{"compound": "BaC2S2O6F6", "space_group": "C2/c", "method": "r2SCAN", "r2SCAN band gap without spin-orbit coupling [eV]": 7.34}
{"compound": "triclinic C18H24N2O4Pd", "space_group": "#2", "method": "r2SCAN", "r2SCAN band gap without spin-orbit coupling [eV]": 2.84}
{"compound": "cubic TiTcPtAl", "space_group": "#216", "method": "r2SCAN", "r2SCAN band gap without spin-orbit coupling [eV]": 0.26}
{"compound": "monoclinic C3H7N11O2", "space_group": "#9", "method": "r2SCAN", "r2SCAN band gap without spin-orbit coupling [eV]": 1.48}
{"compound": "monoclinic K6AuH2F3", "space_group": "#12", "method": "r2SCAN", "r2SCAN band gap without spin-orbit coupling [eV]": 3.00}
{"compound": "NaLiZn2Br6", "space_group": "C2/c", "method": "r2SCAN", "r2SCAN band gap without spin-orbit coupling [eV]": 3.79}
{"compound": "K2SrCeTe4", "space_group": "P2/m", "method": "r2SCAN", "r2SCAN band gap without spin-orbit coupling [eV]": 0.58}
{"compound": "orthorhombic Ba3Pb2(BO3)3Cl", "space_group": "#20", "method": "r2SCAN", "r2SCAN band gap without spin-orbit coupling [eV]": 3.85}
{"compound": "orthorhombic SrBi2S4", "space_group": "#62", "method": "r2SCAN", "r2SCAN band gap without spin-orbit coupling [eV]": 1.87}
{"compound": "trigonal K2BaO2", "space_group": "#164", "method": "r2SCAN", "r2SCAN band gap without spin-orbit coupling [eV]": 2.86}
{"compound": "hexagonal KPb2(CO3)2F", "space_group": "#194", "method": "r2SCAN", "r2SCAN band gap without spin-orbit coupling [eV]": 3.73, "measured": "band gap = 3.9 eV (UV-vis absorption edge)"}
{"compound": "monoclinic Ba3AsN", "space_group": "#12", "method": "r2SCAN", "r2SCAN band gap without spin-orbit coupling [eV]": 1.22}
{"compound": "orthorhombic ordered NaSn0.5Si0.5S2", "space_group": "#31", "method": "r2SCAN", "r2SCAN band gap without spin-orbit coupling [eV]": 2.42}
{"compound": "triclinic Ba2As2TeO9", "space_group": "#2", "method": "r2SCAN", "r2SCAN band gap without spin-orbit coupling [eV]": 4.28}
{"compound": "orthorhombic YAgTeSe", "space_group": "#35", "method": "r2SCAN", "r2SCAN band gap without spin-orbit coupling [eV]": 0.97}
{"compound": "rhombohedral ordered Cs0.5Na0.5GaCl4", "space_group": "#148", "method": "r2SCAN", "r2SCAN band gap without spin-orbit coupling [eV]": 5.28}
{"compound": "orthorhombic CaNH", "space_group": "#62", "method": "r2SCAN", "r2SCAN band gap without spin-orbit coupling [eV]": 1.95}
{"compound": "monoclinic BiSb3S6", "space_group": "#11", "method": "r2SCAN", "r2SCAN band gap without spin-orbit coupling [eV]": 1.02}
{"compound": "triclinic HgGeF5", "space_group": "#2", "method": "r2SCAN", "r2SCAN band gap without spin-orbit coupling [eV]": 2.95}
{"compound": "orthorhombic BiMg2O2(PO4)", "space_group": "#63", "method": "r2SCAN", "r2SCAN band gap without spin-orbit coupling [eV]": 4.30}
{"compound": "monoclinic Rb2SrCeO4", "space_group": "#10", "method": "r2SCAN", "r2SCAN band gap without spin-orbit coupling [eV]": 2.42}
{"compound": "AgZnIrF6", "space_group": "P-31c", "method": "r2SCAN", "r2SCAN band gap without spin-orbit coupling [eV]": 2.04}
{"compound": "orthorhombic Mg3AlSb3", "space_group": "#62", "method": "r2SCAN", "r2SCAN band gap without spin-orbit coupling [eV]": 0.20}
{"compound": "rhombohedral Cs2NaAg3F12", "space_group": "#148", "method": "r2SCAN", "r2SCAN band gap without spin-orbit coupling [eV]": 2.22}
{"compound": "SnTaNbO6", "space_group": "Cm", "method": "r2SCAN", "r2SCAN band gap without spin-orbit coupling [eV]": 2.40}
{"compound": "orthorhombic GaTaO4", "space_group": "#65", "method": "r2SCAN", "r2SCAN band gap without spin-orbit coupling [eV]": 2.54, "measured": "GaTaO4 (P2/c): band gap = 4.61 eV (powder, diffuse reflectance)"}
{"compound": "cubic Cs2LiTlF6", "space_group": "#225", "method": "r2SCAN", "r2SCAN band gap without spin-orbit coupling [eV]": 4.20}
{"compound": "monoclinic FrTl5Cl6", "space_group": "#12", "method": "r2SCAN", "r2SCAN band gap without spin-orbit coupling [eV]": 3.20}
{"compound": "monoclinic Cd3TeO6", "space_group": "#14", "method": "r2SCAN", "r2SCAN band gap without spin-orbit coupling [eV]": 1.37}
{"compound": "α-Sr3(PO4)2", "method": "r2SCAN", "r2SCAN band gap without spin-orbit coupling [eV]": 6.45}
{"compound": "monoclinic RbBe2F5", "space_group": "#5", "method": "r2SCAN", "r2SCAN band gap without spin-orbit coupling [eV]": 8.22}
{"compound": "monoclinic K2SrZrTe4", "space_group": "#10", "method": "r2SCAN", "r2SCAN band gap without spin-orbit coupling [eV]": 0.50}